{"formula": "Zn2ZrO4", "sg": "Pbam, #55", "xc": "PBEsol", "ε_s": 27}
{"formula": "RuCo3", "sg": "R-3m, #166", "xc": "HSE06", "formation enthalpy [eV atom⁻¹]": 0.0}
{"formula": "CaCoS2O8", "sg": "C2/m, #12", "xc": "PBEsol", "Debye temperature Θ_D from the average sound velocity [K]": 461.2}
{"formula": "cubic perovskite KZnF3", "xc": "WC", "calculated bandgap [eV]": 3.7}
{"formula": "BaSrAuGe", "sg": "R3m, #160", "case": "constrained to the BaSrCuGe lattice", "xc": "HISS", "calculated bandgap [eV]": 0.0}
{"formula": "TaCoCuAl", "sg": "F-43m, #216", "xc": "r2SCAN", "atomic volume [Å³/atom]": 13}
{"formula": "MoCo", "sg": "P4/mmm, #123", "case": "biaxially strained by -1% in the (001) plane", "xc": "TPSS", "DOS within ~0.2 eV of E_F [states/eV per atom]": 0.599, "mean carrier speed at the Fermi energy [10⁵ m/s]": 5.740, "E(ε) − E(0) [meV atom⁻¹]": 4.184, "⟨σ_∥⟩ (tension positive) [GPa]": -5.170}
{"formula": "Cd3ZnSeTe3", "sg": "R3m", "xc": "vdW-DF2", "formation enthalpy [eV atom⁻¹]": -0.5}
{"formula": "ordered Mg0.75Cd0.25S0.25Te0.75", "sg": "R3m, #160", "xc": "AM05", "effective mass of electrons [m₀]": 0.17}
{"formula": "ordered BaHf0.5Zr0.5O3", "sg": "Fm-3m, #225", "case": "biaxially strained by -2% in the (001) plane", "xc": "r2SCAN", "ρ [g/cm^3]": 7.470, "mean nearest-neighbour distance [Å]": 2.226, "shortest Zr–neighbor distance in the first coordination shell [Å]": 2.061, "largest Zr–ligand distance in the first coordination shell [Å]": 2.130, "strain perpendicular to the (001) plane [%]": 1.115}
{"formula": "SrCaPt3Zn", "sg": "R3m, #160", "case": "under 10 GPa", "xc": "rMS-RPBEl", "atomic volume [Å³/atom]": 18}
{"formula": "ordered Ta0.5Nb0.5As", "sg": "Pc, #7", "xc": "PET-OMat-S (machine-learned potential)", "atomic volume [Å³/atom]": 18}
{"formula": "PtNi", "sg": "R-3m, #166", "case": "biaxially strained by -1% in the (11-20) plane", "xc": "LDA+SOC", "DOS within ~0.2 eV of E_F [states/eV per atom]": 1.638, "largest on-site spin moment [Bohr magnetons]": 0.670, "maximum magnitude of the site-projected orbital moment [Bohr magnetons]": 0.061, "experiment": "unstrained Ni0.5Pt0.5 (alloy, Fm-3m): ordered moment = 0.28 μB (for Ni, magnetic diffuse neutron scattering)"}
{"formula": "La2S2Se", "sg": "Immm, #71", "xc": "PBEsol", "ε_s": 14}
{"formula": "TaRh", "sg": "P2/m", "xc": "PBEsol", "lowest optical-branch frequency at the BZ center (negative for an imaginary mode) [cm⁻¹]": 55.73}
{"formula": "MgGeAs2O8", "sg": "C2/m, #12", "xc": "AFQMC", "atomization energy per atom [eV atom⁻¹]": 4.586}
{"formula": "ordered Cd0.5Mg0.5S0.25Te0.75", "sg": "Pmm2, #25", "xc": "r2SCAN", "lowest optical-branch frequency at the BZ center (negative for an imaginary mode) [cm⁻¹]": 34.84, "lattice thermal conductivity at room temperature, averaged over x, y and z [W/(m·K)]": 4.704, "average κ_L at room temperature (isotopically pure) [W/(m·K)]": 4.806}
{"formula": "SrCaMgAsBi", "sg": "Cmc21, #36", "xc": "r2SCAN", "remark": "doubtful: two programs disagree under PBEsol", "directionally averaged hole effective mass (harmonic mean) [m₀]": 0.340}
{"formula": "CuAlSn2O6", "sg": "R3, #146", "xc": "MACE-MPA-0 (machine-learned potential)", "bulk elastic modulus [GPa]": 166}
{"formula": "ordered In0.5Al0.5P0.25Sb0.75", "sg": "P3m1, #156", "xc": "r2SCAN", "remark": "doubtful: two programs disagree under PBEsol", "in-plane (⊥ c) lattice thermal conductivity at room temperature [W/(m·K)]": 9.096, "c-axis lattice thermal conductivity at room temperature [W/(m·K)]": 5.012}
{"formula": "Mg4NiRh", "sg": "Cmmm, #65", "case": "biaxially strained by -1% in the (010) plane", "xc": "HSE06", "DOS within ~0.2 eV of E_F [states/eV per atom]": 0.236, "E(ε) − E(0) [meV atom⁻¹]": 1.261, "⟨σ_∥⟩ (tension positive) [GPa]": -1.293}
{"formula": "HfSn2O6", "sg": "P-31m", "case": "+1.2% uniaxial strain along [0001]", "xc": "PBEsol", "atomic volume [Å³/atom]": 12}
{"formula": "CdZnO2", "sg": "C222", "xc": "r2SCAN", "remark": "without LO-TO splitting", "maximum zone-center phonon frequency (no LO-TO splitting) [cm⁻¹]": 530}
{"formula": "Ge2Se3", "sg": "R-3m, #166", "xc": "rVV10", "formation enthalpy [eV atom⁻¹]": -0.2}
{"formula": "AuCuAl2Se4", "sg": "I-4, #82", "case": "+3.38% shear deformation between [100] and [001]", "xc": "r2SCAN0", "calculated bandgap [eV]": 2.7}
{"formula": "CaScZn4", "sg": "Pmmm, #47", "case": "biaxially strained by +2% in the (001) plane", "xc": "r2SCAN+D3(BJ)", "atomic volume [Å³/atom]": 19}
{"formula": "ordered Ga0.25Al0.25In0.5P0.25As0.75", "sg": "Pmm2, #25", "xc": "r2SCAN", "lattice constant a [Å]": 4.111, "b-axis lattice constant [Å]": 8.249, "unit cell dimension c [Å]": 5.858, "ρ [g/cm^3]": 4.866, "mean nearest-neighbour distance [Å]": 2.477}
{"formula": "Hf4GaP", "sg": "I422, #97", "xc": "PBEsol", "remark": "without LO-TO splitting", "maximum zone-center phonon frequency (no LO-TO splitting) [cm⁻¹]": 292}
{"formula": "NbWSe4", "sg": "P2/m", "xc": "HSE06", "remark": "doubtful: it includes the strain energy of another functional's geometry", "formation enthalpy [eV atom⁻¹]": -0.6}
{"formula": "Pd4S", "sg": "P-421c", "case": "-1% uniaxial strain along [110]", "xc": "r2SCAN+D3(BJ)", "calculated bandgap [eV]": 0.0}
{"formula": "ordered Si1.5Ge0.5C", "sg": "Cm, #8", "xc": "rSCAN", "DOS within ~0.4 eV of E_F [states/eV per atom]": 0.137}
{"formula": "LiBeBi", "sg": "P63mc, #186", "xc": "r2SCAN+D3(BJ)", "calculated lowest direct band-gap energy E_dir [eV]": 1.154}